DFT results

Task: estimate the MACE-MPA-0 (machine-learned potential) result for InNa3O2 in Pmmm.
Answer: elastic Debye temperature 338.8 K

Task: estimate the DFT-r2SCAN result for a sheet of HfSSe.
Answer: mean in-plane Young's modulus of the sheet 79.65 N/m

Task: estimate the DFT (LDA) result for PbGe4Se3Te2 in R3m, no. 160 (+2.4% equibiaxial strain in (0001)).
Answer: energy relative to the unstrained cell 8.241 meV/atom and mean in-plane stress, positive in tension 2.251 GPa

Q: What does PET-OMat-S (machine-learned potential) give for Hf5CN4 in I4/mmm, no. 139?
A: The volume is 11.8 Å³ per atom.

Task: estimate the optB88-vdW result for CuBiSeCl2 in Cmcm, no. 63 (in the unit cell of CuBiSCl2) (remark: doubtful).
Answer: hole mass (harmonic mean over directions) 1.199 m_e

Task: estimate the DFT-PBE result for Ga2AlAs3 in Imm2.
Answer: lattice constant a 4.072 Å, lattice constant b 12.21 Å, lattice constant c 5.754 Å, density 4.540 g/cm³ and mean distance to the nearest neighbour 2.487 Å

Task: estimate the DFT-PBE result for CuGe3Te4 in Cmmm, no. 65 (ε_[001] = +1.6%, uniaxial).
Answer: lattice constant a 8.197 Å, lattice constant b 11.72 Å, lattice constant c 4.217 Å, density 6.489 g/cm³, mean distance to the nearest neighbour 2.895 Å and shortest distance from Ge to its first shell of neighbours 2.933 Å

Task: estimate the DFT (LDA) result for RuCo in Pm (+1.5% biaxial strain in the (001) plane, other dimensions held).
Answer: computed band gap 0.00 eV

Q: What does HSE06@PBE give for In4GaAlN6 in Cm, no. 8 (ε_[001] = -2%, uniaxial)?
A: The computed band gap is 1.43 eV.

Q: What does GFN1-xTB (tight binding) give for ordered Si2.25Ge0.75N4 in P1, no. 1 (-1% equibiaxial strain in (100))?
A: The volume is 11.6 Å³ per atom.

Q: What does PET-MAD-S 1.6 (machine-learned potential) give for Na5LiF6 in C2/m?
A: The lowest optical phonon at the zone centre (negative if imaginary) is 47.04 cm⁻¹.

Task: estimate the DFT-r2SCAN result for Ni4PtGe in P-6m2.
Answer: volume 12.1 Å³ per atom

Task: estimate the PET-MAD-S 1.6 (machine-learned potential) result for Zn4SeTe3 in R3m.
Answer: lowest optical phonon at the zone centre (negative if imaginary) 36.95 cm⁻¹

Q: What does DFT-PBE give for HfNbO4 in R-3m, no. 166?
A: The density of states within about 0.4 eV of the Fermi level is 0.246 states/eV per atom.

Task: estimate the SevenNet-0 (machine-learned potential) result for MgZnAsF in P3m1, no. 156 (pressure: 6 GPa) (remark: without LO-TO splitting).
Answer: highest zone-center phonon 307 cm⁻¹

Task: estimate the DFT-PBEsol result for ordered CdSe0.5Te0.5 in R3m, no. 160.
Answer: density 5.802 g/cm³, mean distance to the nearest neighbour 2.673 Å, lattice constant a 4.436 Å, lattice constant c 21.73 Å and mean distance from the Cd site to its 4 nearest neighbours 2.719 Å

Task: estimate the rSCAN result for CaF2 in Fm-3m.
Answer: volume 13.4 Å³ per atom
Experiment gives CaF2 (Fm-3m) a volume of 13.59 Å³/atom (298 K, diffraction).

Q: What does PET-OMat-S+D3(BJ) (machine-learned potential) give for Cd2ZnSeTe2 in P3m1, no. 156?
A: The formation energy is -0.42 eV per atom.

Task: estimate the DFT-PBE result for Cd3Pr in R-3m, no. 166.
Answer: volume 25.0 Å³ per atom

Task: estimate the MACE-MPA-0 (machine-learned potential) result for Sc2ZnSnO6 in P-6m2, no. 187.
Answer: bulk modulus 146 GPa

Q: What does SevenNet-0 (machine-learned potential) give for RuCo2Cu in Imm2, no. 44 (ε_[010] = -3%, uniaxial)?
A: The volume is 12.0 Å³ per atom.

Q: What does DFT-PBEsol give for ordered Sn0.5Ge0.25Si0.25O2 in I-4, no. 82?
A: The formation energy is -1.90 eV per atom.

Task: estimate the SevenNet-l3i5 (machine-learned potential) result for Cu6AuSn in P4/mmm, no. 123.
Answer: shear modulus (Hill average) 30.04 GPa, Young's modulus (Hill average) 83.75 GPa, elastic constant C11 165.4 GPa, elastic constant C12 113.4 GPa, elastic constant C13 117.6 GPa and elastic constant C33 156.2 GPa

Q: What does PET-MAD-S 1.6+D3(BJ) (machine-learned potential) give for PbMgSe2 in P3m1, no. 156 (in the unit cell of PbCdSe2)?
A: The lowest optical phonon at the zone centre (negative if imaginary) is 15.08 cm⁻¹.